Simulation summary

At the PBEsol level, antifluorite Rb2S in Fm-3m (at 4 GPa) shows a Poisson's ratio ν_H in the Hill approximation of 0.398, a longitudinal sound velocity v_l (polycrystalline) of 3.542 km s⁻¹, a polycrystalline shear wave velocity of 1.458 km s⁻¹ and a Debye temperature derived from elastic moduli of 154.6 K.

According to PBEsol, rock-salt NbC has a Poisson's ratio ν_H in the Hill approximation of 0.236, a longitudinal sound velocity v_l (polycrystalline) of 8.675 km s⁻¹, a polycrystalline shear wave velocity of 5.102 km s⁻¹ and a Debye temperature derived from elastic moduli of 757.1 K. In experiments on it, the Poisson's ratio is 0.21 (fcc) and the Debye temperature is 740 K (NaCl type, from elastic constants).

At the PBEsol level, rock-salt SrS in Fm-3m (-0.75% biaxial strain in the (001) plane) shows a Poisson's ratio ν_H in the Hill approximation of 0.239, a longitudinal sound velocity v_l (polycrystalline) of 5.231 km s⁻¹, a polycrystalline shear wave velocity of 3.062 km s⁻¹ and a Debye temperature derived from elastic moduli of 340.2 K.

According to PBEsol, zinc-blende AlP in F-43m has a Poisson's ratio ν_H in the Hill approximation of 0.275, an estimated Vickers hardness (empirical correlation) of 6.948 GPa, a longitudinal sound velocity v_l (polycrystalline) of 7.931 km s⁻¹, a polycrystalline shear wave velocity of 4.422 km s⁻¹ and a Debye temperature derived from elastic moduli of 536.0 K. As measured, AlP (F-43m) has a microindentation hardness of 5.5 GPa and a Debye temperature of 687 K (300 K).

At the PBE level, rock-salt SrO in Fm-3m shows a Poisson's ratio ν_H in the Hill approximation of 0.232, a longitudinal sound velocity v_l (polycrystalline) of 5.687 km s⁻¹, a polycrystalline shear wave velocity of 3.359 km s⁻¹ and a Debye temperature derived from elastic moduli of 426.5 K. In the lab, SrO (Fm-3m) shows a Poisson's ratio of 0.21, a longitudinal speed of sound of 5.771 km/s (rock salt, single crystal, 298 K, Hill average from single-crystal constants, ultrasonic pulse), a transverse speed of sound of 3.49 km/s (240 K, Hill average of single-crystal elastic constants) and a Debye temperature of 438.1 K (rock salt, 298 K, from elastic constants, Hill average of single-crystal elastic constants, ultrasonic pulse).

According to PBEsol, LiH in Fm-3m has a Poisson's ratio ν_H in the Hill approximation of 0.068, a longitudinal sound velocity v_l (polycrystalline) of 10.82 km s⁻¹, a polycrystalline shear wave velocity of 7.365 km s⁻¹ and a Debye temperature derived from elastic moduli of 1203 K. In the lab, it shows a Poisson's ratio of 0.08 (polycrystal, 298 K, 7Li isotope, ultrasound), a longitudinal speed of sound of 10.05 km/s (polycrystal, 298 K, 7Li isotope, ultrasound), a transverse speed of sound of 6.75 km/s (polycrystal, 298 K, 7Li isotope, ultrasound) and a Debye temperature of 1190 K (calorimetric, 7LiH, low-temperature value).

At the PBE level, rock-salt RbBr (at 4.5 GPa) shows a Poisson's ratio ν_H in the Hill approximation of 0.378. Measurements on RbBr (rock salt, Fm-3m) at ambient pressure find a Poisson's ratio of 0.298 (single crystal, 295 K, Hill average of single-crystal constants, ultrasonic pulse).

At the PBEsol level, TiNbCu2 in Pmmm shows a Poisson's ratio ν_H in the Hill approximation of 0.350, a longitudinal sound velocity v_l (polycrystalline) of 5.412 km s⁻¹, a polycrystalline shear wave velocity of 2.600 km s⁻¹ and a Debye temperature derived from elastic moduli of 360.6 K.

According to PBEsol, NbIr3 in Pm-3m has a Poisson's ratio ν_H in the Hill approximation of 0.232, a longitudinal sound velocity v_l (polycrystalline) of 5.862 km s⁻¹, a polycrystalline shear wave velocity of 3.462 km s⁻¹ and a Debye temperature derived from elastic moduli of 466.9 K.

According to PBEsol, zinc-blende CdS in F-43m has a Poisson's ratio ν_H in the Hill approximation of 0.370, a longitudinal sound velocity v_l (polycrystalline) of 4.205 km s⁻¹, a polycrystalline shear wave velocity of 1.912 km s⁻¹ and a Debye temperature derived from elastic moduli of 220.0 K. When CdS (P63mc) is measured, the Poisson's ratio is 0.364 (isotropic average of measured elastic constants). When CdS (hexagonal, point group 6mm, P63mc) is measured, the transverse speed of sound is 1800 m/s (single crystal, shear mode). When CdS (wurtzite, P63mc) is measured, the longitudinal speed of sound is 4.24 km/s and the Debye temperature is 219.32 K (from elastic constants).

According to LDA, rock-salt CsCl has a Poisson's ratio ν_H in the Hill approximation of 0.329, a longitudinal sound velocity v_l (polycrystalline) of 2.848 km s⁻¹, a polycrystalline shear wave velocity of 1.437 km s⁻¹ and a Debye temperature derived from elastic moduli of 142.3 K. In experiments on CsCl (CsCl structure, Pm-3m), the longitudinal speed of sound is 2.839 km/s (polycrystal, derived from elastic constants and density, VRH average). In experiments on CsCl (CsCl type, Pm-3m), the transverse speed of sound is 1.586 km/s (298 K, Hill average from single-crystal constants, ultrasonic pulse) and the Debye temperature is 161.3 K (286 K, from elastic constants, Hill average from single-crystal constants). In experiments on CsCl (cubic, Pm-3m), the Poisson's ratio is 0.27 (293 K, polycrystal average from single-crystal data).

At the r2SCAN level, CsCl-type CsI in Pm-3m shows a Poisson's ratio ν_H in the Hill approximation of 0.246, a longitudinal sound velocity v_l (polycrystalline) of 2.254 km s⁻¹, a polycrystalline shear wave velocity of 1.308 km s⁻¹ and a Debye temperature derived from elastic moduli of 118.0 K. Experimentally, it has a Poisson's ratio of 0.27 (cubic, 293 K, polycrystal average from single-crystal data), a longitudinal speed of sound of 2.212 km/s (CsCl structure, polycrystal, derived from elastic constants and density, VRH average), a transverse speed of sound of 1.276 km/s (CsCl type, 286 K, Hill average of single-crystal elastic constants, ultrasonic pulse) and a Debye temperature of 115 K (from elastic constants).

According to PBEsol, NbMo3 in Cmmm has a Poisson's ratio ν_H in the Hill approximation of 0.312, a longitudinal sound velocity v_l (polycrystalline) of 6.329 km s⁻¹, a polycrystalline shear wave velocity of 3.309 km s⁻¹ and a Debye temperature derived from elastic moduli of 439.1 K.

According to PBEsol, Nowotny–Juza LiZnN has a Poisson's ratio ν_H in the Hill approximation of 0.206, a longitudinal sound velocity v_l (polycrystalline) of 7.091 km s⁻¹, a polycrystalline shear wave velocity of 4.317 km s⁻¹ and a Debye temperature derived from elastic moduli of 670.4 K.

At the LDA level, rock-salt NaCl in Fm-3m shows a Poisson's ratio ν_H in the Hill approximation of 0.267, a longitudinal sound velocity v_l (polycrystalline) of 4.878 km s⁻¹, a polycrystalline shear wave velocity of 2.750 km s⁻¹ and a Debye temperature derived from elastic moduli of 333.3 K. As measured, it has a Poisson's ratio of 0.26 (single crystal, 300 K, isotropic average of handbook single-crystal elastic constants), a longitudinal speed of sound of 4780 m/s, a transverse speed of sound of 2.63 km/s (halite, isotropic polycrystal average) and a Debye temperature of 280 K (calorimetric, Debye fit near T = 0.3 theta).

According to vdW-DF-C09, CaSiF6 in Fm-3m has a Poisson's ratio ν_H in the Hill approximation of 0.324, a longitudinal sound velocity v_l (polycrystalline) of 6.550 km s⁻¹, a polycrystalline shear wave velocity of 3.340 km s⁻¹ and a Debye temperature derived from elastic moduli of 449.2 K.